{"formula": "BaLaO(BO₃)", "sg": "P6̄m2", "xc": "DFT-r2SCAN", "bulk modulus K [GPa]": 99}
{"formula": "scandium rhodium hydride (Sc₂RhH₃)", "sg": "Immm", "xc": "DFT-PBEsol", "E_form [eV per atom]": -0.73}
{"formula": "calcite-type ScBO₃", "xc": "r²SCAN+rVV10", "cell volume per atom [A^3/atom]": 9.9, "measured": "volume = 9.93 Å³/atom (diffraction)"}
{"formula": "NaLaO(OH)₂", "sg": "P1̄", "xc": "DFT-HSE06", "high-frequency dielectric constant": 2.98, "wavenumber of the lowest optical phonon at the Γ point [cm^-1]": -44, "top of the phonon spectrum at Γ with the LO–TO correction applied [cm^-1]": 3784}